DFT results

rhombohedral Pd$_{2}$Ni$_{2}$Zn$_{3}$ [No. 166] by MACE-MPA-0 (machine-learned potential) => atomic volume 13.4 Å³ per atom
rhombohedral ordered Ba$_{3}$Mo$_{0.5}$W$_{0.5}$O$_{6}$ [No. 148] by PBEsol => atomic volume 18.0 Å³ per atom
SnHgS2 [P-1] by LDA => atomic volume 22.3 Å³ per atom
monoclinic Ni$_{3}$Te$_{2}$Se$_{4}$ [No. 12] by r2SCAN => atomic volume 19.3 Å³ per atom
trigonal ordered In$_{0.5}$Al$_{0.5}$As [No. 156] by PET-MAD-S 1.6 (machine-learned potential) => atomic volume 25.6 Å³ per atom
monoclinic CoNiSi$_{2}$ [No. 4] by PBEsol => atomic volume 10.8 Å³ per atom
ZrTiAs2 [R3m] by PBEsol => atomic volume 18.4 Å³ per atom
orthorhombic ordered ScTa$_{0.5}$Nb$_{0.5}$O$_{4}$ [No. 71] by PBEsol => atomic volume 11.8 Å³ per atom
tetragonal Rh$_{4}$Al [No. 87] by r2SCAN => atomic volume 13.7 Å³ per atom
tetragonal Ni$_{2}$AuZn [No. 123] by r2SCAN => atomic volume 12.8 Å³ per atom
ZrTi3Se8 [R-3m] by rVV10 => atomic volume 24.1 Å³ per atom
trigonal ordered RbAl$_{0.25}$In$_{0.75}$BiH [No. 156] by r2SCAN => atomic volume 30.4 Å³ per atom
Hf5ZrO2 [C2] by MACE-MPA-0 (machine-learned potential) => atomic volume 17.3 Å³ per atom
trigonal ordered NaSe$_{0.25}$S$_{0.75}$ [No. 156] by SevenNet-0 (machine-learned potential) => atomic volume 23.5 Å³ per atom
rhombohedral ZnTe [No. 166] by r²SCAN+D3(BJ) => atomic volume 28.0 Å³ per atom [measured: ZnTe (F-43m): volume = 28.22 Å³/atom (diffraction)]
monoclinic LuScTaNbO$_{8}$ [No. 3] by r2SCAN => atomic volume 12.1 Å³ per atom
tetragonal ordered Ba$_{2.5}$Sr$_{0.5}$LaIn$_{4}$ [No. 139] by r2SCAN => atomic volume 36.0 Å³ per atom
monoclinic ScInCrF$_{6}$ [No. 5] by PBEsol => atomic volume 17.5 Å³ per atom
chalcopyrite ZnGeP2 [I-42d] by mBEEF => atomic volume 20.0 Å³ per atom [measured: volume = 20.05 Å³/atom (diffraction)]
tetragonal Y$_{5}$Ag [No. 123] by PBEsol => atomic volume 28.4 Å³ per atom
triclinic Cu$_{2}$Mo$_{2}$O$_{7}$ [No. 2] by PBEsol => atomic volume 12.1 Å³ per atom
triclinic Ba$_{2}$Ca$_{4}$AlPb [No. 2] by PBEsol => atomic volume 38.5 Å³ per atom
Ba3Sr2Ca [Pm] by PET-OMAD-S (machine-learned potential) => atomic volume 53.2 Å³ per atom
monoclinic AuCoS$_{2}$ [No. 13] by PBEsol => atomic volume 16.0 Å³ per atom
monoclinic MnFeCo$_{3}$NiPd$_{2}$ [No. 12] by PBEsol => atomic volume 11.9 Å³ per atom
Mn2AlGa5 [C222] by HISS (remark: doubtful) => atomic volume 16.6 Å³ per atom
HfSnGeSiO8 [Imm2] by PBEsol => atomic volume 10.5 Å³ per atom
monoclinic ordered Sr$_{0.5}$Ca$_{0.5}$LaAgTe$_{3}$ [No. 6] by r2SCAN => atomic volume 32.9 Å³ per atom
monoclinic Mn$_{3}$Co$_{2}$ [No. 15] by MEAM (force field) => atomic volume 11.6 Å³ per atom
cubic Cu$_{3}$PS$_{4}$ [No. 215] by PBEsol => atomic volume 16.9 Å³ per atom [measured: Cu3PS4 (Pmn21): volume = 17.52 Å³/atom (diffraction)]
tetragonal Rh$_{4}$CoAl$_{5}$ [No. 123] by SevenNet-0 (machine-learned potential) => atomic volume 13.2 Å³ per atom
Ti$_{2}$GaC MAX phase [No. 194] by PBEsol => atomic volume 13.3 Å³ per atom